Within r2SCAN, YNiOs (Imma) is found to have a bulk modulus B_0 of 168 GPa.
Within r2SCAN, Mo5As4 (I4/m) is found to have a bulk modulus B_0 of 162 GPa.
Zn4BeS5 (zinc beryllium sulfide) (I-4m2) was studied in r2SCAN, where its bulk modulus B_0 equals 82 GPa.
CaWN3 (calcium tungsten nitride) (C2/m) was studied in r2SCAN, where its bulk modulus B_0 equals 125 GPa.
intermetallic Er2MgGa2 (P4/mbm) was studied in r2SCAN, where its bulk modulus B_0 equals 71 GPa.
Zr2TaC2 (zirconium tantalum carbide) (C2/c) was studied in r2SCAN, where its bulk modulus B_0 equals 190 GPa.
BaCu2S2 (I41/amd) was studied in r2SCAN, where its bulk modulus B_0 equals 42 GPa.
CuZrSiP (P4/nmm) was studied in r2SCAN, where its bulk modulus B_0 equals 146 GPa.
intermetallic LaPt2Al5 (Immm) was studied in r2SCAN, where its bulk modulus B_0 equals 108 GPa.
YCoC (yttrium cobalt carbide) (P4_2/mmc) was studied in r2SCAN, where its bulk modulus B_0 equals 136 GPa.
Within r2SCAN, Sc3CuSi2 (Pnma) is found to have a bulk modulus B_0 of 93 GPa.
K2NiF4-type barium orthostannate was studied in r2SCAN, where its bulk modulus B_0 equals 110 GPa.
Within r2SCAN, BaCdO2 (P3121) is found to have a bulk modulus B_0 of 75 GPa.
Within r2SCAN, calcite-type gallium borate is found to have a bulk modulus B_0 of 215 GPa.
Sc4AlN3 (scandium aluminum nitride) (P6_3/mmc) was studied in r2SCAN, where its bulk modulus B_0 equals 147 GPa.
As measured, AlAsO4 (P3121) has a bulk modulus of 36 GPa (low-quartz type, single crystal, single-crystal X-ray diffraction in diamond-anvil cell). quartz-type aluminum arsenate was studied in r2SCAN+rVV10, where its bulk modulus B_0 equals 38 GPa.